According to DFT-PBEsol, SnCd2O3 [P-3m1] has a mean atomic volume of 14.0 Å3/atom.
According to MS-PBEl, Mn4V3Si [R-3m] (remark: doubtful) has a density of states within about 0.2 eV of the Fermi energy of 0.408 states/eV per atom, a DOS spin polarization near EF of -92.89 % and a largest atomic spin magnetic moment of 0.947 μB.
According to DFT (LDA), Ga4K3RbH4 [Pm] has a calculated bandgap energy of 0.00 eV.
According to r²SCANh, HfAu3NaTe4 [P-43m] has a calculated bandgap energy of 1.31 eV.
According to DFT-r2SCAN, Ag2Nb [P6/mmm] (at the lattice parameters of NbCu2) has a K0 of 424 GPa.
At the rev-vdW-DF2+U level, C10H24Cu2N4O8 [P-1] (remark: not the ground state) shows a magnetic moment of 0.04 μB per atom.
According to DFT-r2SCAN, AgTi [Imma] has a mean atomic volume of 17.3 Å3/atom. When AgTi (P4/mmm) is measured, the volume is 17.17 Å³/atom (diffraction).
At the DFT-r2SCAN level, Al5Zn [Pmma] shows a density of states within about 0.4 eV of the Fermi energy of 0.352 states/eV per atom.
At the DFT-PBEsol level, SnGe2Si13 [P-42m] shows a Voigt–Reuss–Hill shear modulus of 56.15 GPa, a modulus of elasticity (Hill average) of 138.3 GPa, a single-crystal elastic constant C11 of 142.5 GPa, a single-crystal elastic constant C12 of 57.79 GPa and a single-crystal elastic constant C13 of 57.48 GPa.
At the DFT-r2SCAN level, C8H8BrNSe2 [P21] (at p = 2 GPa) shows a calculated bandgap energy of 1.30 eV.
According to DFT-HSE06, Ni15CoFe4 [P4/mmm] has a density of states within about 0.4 eV of the Fermi energy of 0.212 states/eV per atom, a DOS spin polarization near EF of -3.06 % and a largest atomic spin magnetic moment of 3.545 μB.
At the DFT-r2SCAN level, Zn5S2Se2Te [P-1] shows a density of states within about 0.2 eV of the Fermi energy of 0.092 states/eV per atom.
According to SCAN+rVV10, GaAl5P5As [Pmm2] (shear strain of +2.25% between the [001] and [010] directions) has an electron effective mass of 0.32 mₑ.
At the N12 level, Nb2PdS6 [C2/m] shows a calculated bandgap energy of 0.00 eV.
According to DFT-r2SCAN, Hf3Cu4SiGe [P-6] has a ΔHf of -0.50 eV per atom.
According to DFT-PBEsol, Zr3AlSe [Cmcm] has a density of states within about 0.2 eV of the Fermi energy of 0.652 states/eV per atom, a Voigt–Reuss–Hill shear modulus of 52.80 GPa, a modulus of elasticity (Hill average) of 137.1 GPa, a νH of 0.298, a longitudinal wave velocity of the polycrystalline aggregate of 5.516 km/s and a polycrystalline shear wave velocity of 2.958 km/s.
At the DFT-r2SCAN level, GaCuTiMg [Pmmm] shows a mean atomic volume of 15.5 Å3/atom.
At the DFT-PBEsol level, Pd3MgNb6 [Amm2] shows a mean atomic volume of 16.7 Å3/atom.
According to MACE-MPA-0 (machine-learned potential), PbCu2Zr [P63/mmc] has a ΔHf of -0.03 eV per atom.
According to DFT-HSE06, Al2Cu6CoRu3 [Cm] has a density of states within about 0.4 eV of the Fermi energy of 0.333 states/eV per atom, a DOS spin polarization near EF of -14.71 % and a largest atomic spin magnetic moment of 2.256 μB.
According to optB88-vdW, V2Hf2C3N [R-3m] has a density of states within about 0.2 eV of the Fermi energy of 0.339 states/eV per atom.
According to DFT-r2SCAN, SRO (SrRuO3) [P63mc] (at p = 5 GPa) has a relative change in volume ΔV/V0 of -5.862 %.
At the DFT-PBEsol level, ZnPb2S2Se [Cmc21] (under biaxial strain of -1.5% in the (001) plane) shows a direction-averaged hole mass mh (harmonic mean) of 0.815 mₑ, a strain-induced change in total energy of 3.240 meV atom⁻¹ and a ⟨σ∥⟩ (tension positive) of -1.190 GPa.
According to DFT-r2SCAN, AgCaSb [Pnma] (under biaxial strain of +0.5% in the (001) plane) has a median energy of optical transitions of 2.919 eV, a strain-induced change in total energy of 0.298 meV atom⁻¹ and a ⟨σ∥⟩ (tension positive) of 0.417 GPa.
At the DFT (LDA) level, hexagonal WSi2 [P6222] (+2% uniaxial strain along [0001]) shows a strain-induced change in total energy of 5.470 meV atom⁻¹ and a uniaxial stress (tension positive) of 6.783 GPa.
At the DFT-r2SCAN level, Cu3MoTi4 [P4/mmm] (uniaxial strain ∥ [100]: -1.6%) shows a unit-cell parameter c of 12.14 Å, a density of 6.724 g cm⁻³, an average distance from each atom to its closest neighbor of 2.670 Å, a shortest Cu–neighbor distance in the first coordination shell of 2.661 Å, a maximum distance from Cu to its first-shell neighbors of 3.152 Å and a mean ε_trans of 0.610 %.
According to PBEsol+DMFT, Co4Mn3Ge [P4/mmm] has a largest persistent d-electron local moment in the paramagnet of 3.437 μB and an instantaneous d-shell moment (maximum over sites) of 3.622 μB.
According to r²SCAN+D3(BJ), BiSbSeTe2 [C2] has a mean atomic volume of 32.4 Å3/atom.
According to vdW-DF3-opt2, CdZn7Ba2 [P-4m2] has a density of states within about 0.2 eV of the Fermi energy of 0.707 states/eV per atom.
According to GW (G0W0@r²SCAN), zinc metatitanate (ZnTiO3) [R-3] has a calculated Eg (direct) of 4.353 eV. In the lab, ZnTiO3 (r-ZnTiO3, R-3) shows an optical gap of 3.28 eV (assigned to this phase in a multiphase sol-gel powder, DR UV-vis).
According to r²SCAN+D3(BJ), InSbSeTe2 [R-3m] (0% unlike-species pairs, R-3m ordering) has a ΔHf of -0.32 eV per atom.
At the DFT (LDA) level, C4H8N2OS [P21/c] (at p = 4 GPa) shows a calculated bandgap energy of 2.57 eV.